Computed values

## monoclinic AlInP2 (C2/m, #12)
HISS results
atomic volume: 17.9 Å^3/atom

## tetragonal CuLiH (P4/mmm, #123)
r²SCAN+SOC results
atomic volume: 9.3 Å^3/atom

## SO2 (P1), at 1 GPa
HSE06+D3 results
atomic volume: 17.4 Å^3/atom
experiment: SO2 (Aea2) at ambient pressure: volume 18.45 Å³/atom (143 K, diffraction)

## tetragonal Cd3Mg2O5 (I4/mmm, #139)
MACE-MPA-0 (machine-learned potential) results
atomic volume: 12.3 Å^3/atom

## rhombohedral Ga6BAs7 (R3m, #160)
GGA-PBEsol results
atomic volume: 21.4 Å^3/atom

## cubic NbTa (Fd-3m, #227)
PET-OMAD-S (machine-learned potential) results
atomic volume: 17.6 Å^3/atom

## orthorhombic NiPtRu2 (Cmmm, #65), (100) biaxial strain, ε = +0.8%
r²SCAN results
atomic volume: 13.4 Å^3/atom

## tetragonal ZnRb2GeTe4 (I-42m, #121)
GGA-PBEsol results
atomic volume: 32.8 Å^3/atom

## trigonal ThNa2Sb2 (P-3m1, #164)
r²SCAN+D3(BJ)-ATM+SOC results
atomic volume: 31.2 Å^3/atom

## AgVGe (P4/nmm)
optPBE-vdW results
atomic volume: 16.8 Å^3/atom

## monoclinic MoAs2 (C2/m, #12), (001) biaxial strain, ε = -1.6%
PET-MAD-S 1.6 (machine-learned potential) results
atomic volume: 16.8 Å^3/atom
experiment: unstrained MoAs2 (C2): volume 16.77 Å³/atom (diffraction)

## tetragonal SnHgAg2S4 (I-42m, #121)
r²SCAN+D3(BJ)-ATM results
atomic volume: 24.4 Å^3/atom

## tetragonal Co2Ta8SiGe (P422, #89)
GGA-PBEsol results
atomic volume: 15.6 Å^3/atom

## monoclinic Ag3CuNi (Cm, #8), pressure: 4 GPa
AM05 results
atomic volume: 14.1 Å^3/atom

## monoclinic Y10PN (P2/m, #10)
GGA-PBEsol results
atomic volume: 27.7 Å^3/atom

## orthorhombic Nb6TiZr2 (Fmmm, #69)
HSE results
atomic volume: 19.0 Å^3/atom

## Y3Zn2Al (P4/mmm)
GAM results
atomic volume: 23.1 Å^3/atom

## trigonal TiSc2N3 (P-3m1, #164)
r²SCAN+SOC results
atomic volume: 10.6 Å^3/atom

## K2BaTa2O7 (I4/mmm), at 8 GPa
GGA-PBEsol results
atomic volume: 13.7 Å^3/atom

## GeSi5C2 (R3m)
PET-MAD-S 1.6 (machine-learned potential) results
atomic volume: 15.0 Å^3/atom

## monoclinic Al4In2N3P3 (Cm, #8)
r²SCAN results
atomic volume: 16.5 Å^3/atom

## tetragonal Cr7Mo (I4/mmm, #139), (001) biaxial strain, ε = -2%
HSE results
atomic volume: 11.4 Å^3/atom

## rhombohedral Pb3SrS4 (R-3m, #166), [1-100] axis strained uniaxially by +0.5%
r²SCAN results
atomic volume: 27.0 Å^3/atom

## monoclinic PbSnMg2S2Se2 (Cm, #8)
r²SCAN results
atomic volume: 23.2 Å^3/atom

## rhombohedral AlGaN2 (R-3m, #166), [11-20] axis strained uniaxially by +2.4%
GGA-PBEsol results
atomic volume: 9.0 Å^3/atom

## Ca4Bi2O (I4/mmm)
PET-MAD-S 1.6 (machine-learned potential) results
atomic volume: 26.3 Å^3/atom

## trigonal Zr2HfSe3Te3 (P3m1, #156), pressure: 4.5 GPa
rev-vdW-DF2 results
atomic volume: 25.2 Å^3/atom

## trigonal Mo4STe7 (P3m1, #156), [0001] axis strained uniaxially by -3%
DFT-LDA results
atomic volume: 22.2 Å^3/atom

## In5As4Sb (Imm2)
GGA-PBEsol results
atomic volume: 29.4 Å^3/atom

## rhombohedral BiBaO3 (R-3, #148), [0001] axis strained uniaxially by -1.6%
PET-OMat-S (machine-learned potential) results
atomic volume: 17.1 Å^3/atom
experiment: unstrained BiBaO3 (R-3): volume 16.58 Å³/atom (diffraction)

## chalcopyrite SnMgP2
PET-OMAD-S (machine-learned potential) results
atomic volume: 24.8 Å^3/atom

## rhombohedral Sn4CuPd2 (R-3m, #166), (10-10) biaxial strain, ε = -0.8%
HSE results
atomic volume: 20.6 Å^3/atom